DFT results

When HfNbSi4 (F222) is calculated with GGA-PBE, the formation energy is -0.53 eV/atom.
We ran GGA-PBEsol on MgCdGe2P4 (I-4) (+1.2% biaxial strain in the (001) plane) and found that its strain normal to the (001) plane is -1.563 %.
We ran MACE-MPA-0 (machine-learned potential) on Sr2CuSbO6 (Fm-3m) (+2% uniaxial deformation along [001]) and found that its energy relative to the unstrained cell is 1.407 meV/atom and its uniaxial stress, positive in tension is 1.557 GPa.
We ran DFT-LDA on SiGe (P3m1) and found that its volume is 21.2 Å³/atom.
When NaTiNBr (R3m) (+3% biaxial strain in (0001), no Poisson relaxation) is calculated with AM05 (remark: doubtful), the density of states within about 0.2 eV of the Fermi level is 0.374 states/eV per atom and the spin polarisation near the Fermi level is 89.39 %.
We ran r²SCAN on In2GaAs2Sb (Cm) (+1.6% biaxial strain in (100), no Poisson relaxation) and found that its mean distance to the nearest neighbour is 2.591 Å, its shortest distance from As to its first shell of neighbours is 2.477 Å and its longest distance from As to its first shell of neighbours is 2.685 Å.
When Li3TaNb2O9 (Cm) is calculated with GGA-PBEsol, the formation energy is -2.62 eV/atom.
Experiment gives unstrained SiC (R3m) a volume of 10.36 Å³/atom (diffraction). We ran SevenNet-0 (machine-learned potential) on 4H-carborundum (P63mc) ((0001)-plane biaxial strain: +3%) and found that its volume is 11.0 Å³/atom.
When Sc2AlN3 (P-3m1) is calculated with GGA-PBEsol (remark: without LO-TO splitting), the highest zone-center phonon frequency is 698 cm-1.
We ran GGA-PBEsol on Au4InBi (R3) ((0001)-plane biaxial strain: -4.5%) and found that its volume is 19.6 Å³/atom.
When HfSiC2 (P63mc) (+1.5% biaxial strain in the (0001) plane, other dimensions held) is calculated with GGA-PBE (remark: without LO-TO splitting), the highest zone-center phonon frequency is 779 cm-1.
We ran MACE-MPA-0 (machine-learned potential) on HfVO4 (P21/c) and found that its shear modulus (Hill average) is 95.42 GPa, its Young's modulus (Hill average) is 249.7 GPa, its Poisson's ratio (Hill average) is 0.308, its longitudinal speed of sound in a polycrystal is 6.996 km/s, its transverse speed of sound in a polycrystal is 3.684 km/s and its elastic Debye temperature is 542.5 K.
We ran SevenNet-l3i5+D3(BJ) (machine-learned potential) on SrZn3O4 (R-3m) and found that its shear modulus (Hill average) is 42.76 GPa, its Young's modulus (Hill average) is 116.5 GPa, its elastic constant C11 is 198.2 GPa, its elastic constant C12 is 123.3 GPa, its elastic constant C13 is 96.95 GPa and its elastic constant C33 is 234.9 GPa.
When TiNbSi4 (Pmma) is calculated with GGA-PBEsol, the density of states within about 0.4 eV of the Fermi level is 0.358 states/eV per atom.
We ran PBE+D3(BJ) on W3MoS8 (Imm2) (-3% biaxial strain in (010), no Poisson relaxation) and found that its hole mass (harmonic mean over directions) is 0.768 m_e, its energy relative to the unstrained cell is 31.14 meV/atom and its mean in-plane stress, positive in tension is -10.19 GPa.
When Li3Cd (Fm-3m) is calculated with PET-MAD-S 1.6 (machine-learned potential), the volume is 17.8 Å³/atom.
When Pb2Zn3P2O2 (I4/mmm) (-3.6% uniaxial strain along [100]) is calculated with PET-OMat-S+D3(BJ) (machine-learned potential), the volume is 16.4 Å³/atom.
When Sn2GeSiO8 (I-4) ((100)-plane biaxial strain: +1.5%) is calculated with PET-OMat-S (machine-learned potential), the energy relative to the unstrained cell is 2.227 meV/atom and the mean in-plane stress, positive in tension is 2.065 GPa.
We ran GGA-PBEsol on a sheet of BiSbSe3 and found that its lattice constant a is 4.055 Å, its mean distance to the nearest neighbour is 2.846 Å, its height between the outermost atoms is 6.917 Å, its shortest distance from Bi to its first shell of neighbours is 2.836 Å and its longest distance from Bi to its first shell of neighbours is 3.051 Å.
We ran GGA-PBEsol on NbCo (Pm-3m) (ε = +1% along [111], all other strain components zero) and found that its density of states within about 0.4 eV of the Fermi level is 1.140 states/eV per atom, its largest spin moment on one atom is 1.146 μB, its energy relative to the unstrained cell is 0.776 meV/atom and its uniaxial stress, positive in tension is 2.740 GPa.
Measurements on unstrained ZnTe (F-43m) find a volume of 28.22 Å³/atom (diffraction). We ran Stillinger-Weber (force field) on zinc telluride (ZnTe) (P63mc) ((0001)-plane biaxial strain: -1%) and found that its volume is 28.1 Å³/atom.
We ran GGA-PBEsol on W3MoTe8 (P-6m2) and found that its theoretical band gap is 0.81 eV.
When NiRuAl2 (P4/mmm) is calculated with GGA-PBEsol, the density of states within about 0.2 eV of the Fermi level is 0.346 states/eV per atom, the mean Fermi velocity is 5.357 10⁵ m/s, the shear modulus (Hill average) is 108.7 GPa, the Young's modulus (Hill average) is 274.1 GPa, the elastic constant C11 is 303.6 GPa and the elastic constant C12 is 139.8 GPa.
When AgInO2 (P4/mmm) is calculated with DFT-LDA (remark: doubtful), the density of states within about 0.2 eV of the Fermi level is 0.296 states/eV per atom.
When SnSe2 (P-3m1) is measured, the electron mass is 0.4 m_e (single crystal, effective mass, n-type, uncertainty 0.2). When CdI2-type tin(IV) selenide (+5.4% shear, axes [1-100] and [0001]) is calculated with r²SCAN+D3(BJ) (remark: doubtful), the mean electron effective mass is 0.33 m_e.
We ran rigid-ion Morse (force field) on Si2GeO6 (C222) ((010)-plane biaxial strain: +1%) and found that its energy relative to the unstrained cell is 1.674 meV/atom and its mean in-plane stress, positive in tension is 1.807 GPa.
In the lab, Cs3Sb2Cl9 (P321) shows a = 7.633, c = 9.345 Å (diffraction). We ran GGA-PBEsol on α-caesium antimony chloride (P321) and found that its lattice constant a is 7.524 Å, its lattice constant c is 9.219 Å, its density is 3.531 g/cm³, its mean distance to the nearest neighbour is 2.819 Å, its shortest distance from Cl to its first shell of neighbours is 2.507 Å and its longest distance from Cl to its first shell of neighbours is 2.768 Å.
We ran GGA-PBEsol on GeSi7 (P-43m) (-1.5% biaxial strain in the (001) plane) and found that its lowest optical phonon at the zone centre (negative if imaginary) is 104.2 cm⁻¹.
When GeBiSbSe4 (R3m) is calculated with DFT-LDA, the volume is 25.4 Å³/atom.
When an ultrathin sheet of HfZrSn2S8 (lattice parameters set to HfZrSn2Se8 values) is calculated with GGA-PBEsol, the ionization energy is 6.71 eV.
When InAlN2 (P3m1) (+2% biaxial strain in (10-10), no Poisson relaxation) is calculated with GGA-PBEsol, the mean distance to the nearest neighbour is 1.976 Å, the shortest distance from N to its first shell of neighbours is 1.894 Å and the longest distance from N to its first shell of neighbours is 2.217 Å.
We ran DFT-LDA on In6GeS (P-6m2) (at 1 GPa) and found that its density of states within about 0.2 eV of the Fermi level is 0.387 states/eV per atom.